glaserite-type K3NaCr2O8: theory against experiment

Highest zone-center phonon (calculated without LO-TO splitting)
- calculated, PET-OMAD-S (machine-learned potential): 969 cm⁻¹
- calculated, DFT-PBEsol: 985.5 cm⁻¹
- calculated, DFT-PBE: 958.8 cm⁻¹
- calculated, DFT-r2SCAN: 988 cm⁻¹
- expt.: 943.5 cm⁻¹ (powder, 297 K, infrared absorption)

C11
- calculated, DFT-r2SCAN: 63 GPa
- expt.: 60.4 GPa (295 K, ultrasonic pulse-echo)

C33
- calculated, DFT-r2SCAN: 82.8 GPa
- expt.: 64.4 GPa (295 K, ultrasonic pulse-echo)

Volume
- calculated, PET-OMat-S (machine-learned potential): 16.7 Å³/atom
- calculated, DFT-r2SCAN: 15.63 Å³/atom
- calculated, DFT-PBEsol: 15.44 Å³/atom
- calculated, SevenNet-0 (machine-learned potential): 16.8 Å³/atom
- calculated, DFT (LDA): 14.49 Å³/atom
- calculated, SevenNet-l3i5 (machine-learned potential): 16.77 Å³/atom
- calculated, MACE-MPA-0 (machine-learned potential): 16.87 Å³/atom
- calculated, CHGNet 0.3.0 (machine-learned potential): 17.05 Å³/atom
- calculated, PET-OMAD-S (machine-learned potential): 15.67 Å³/atom
- calculated, PBE+U: 16.72 Å³/atom
- calculated, DFT-PBE: 16.7 Å³/atom
- calculated, PET-OMat-S+D3(BJ) (machine-learned potential): 15.93 Å³/atom
- expt.: 15.97 Å³/atom (diffraction)
- expt.: 15.96 Å³/atom (diffraction)

Lattice constant c
- calculated, DFT-PBEsol: 7.485 Å
- calculated, DFT-r2SCAN: 7.487 Å
- calculated, DFT-PBE: 7.625 Å
- expt.: 7.521 Å (diffraction)
- expt.: 7.523 Å

Lattice constant a
- calculated, DFT-r2SCAN: 5.822 Å
- calculated, DFT-PBE: 5.95 Å
- calculated, DFT-PBEsol: 5.823 Å
- expt.: 5.858 Å (diffraction)
- expt.: 5.857 Å (diffraction)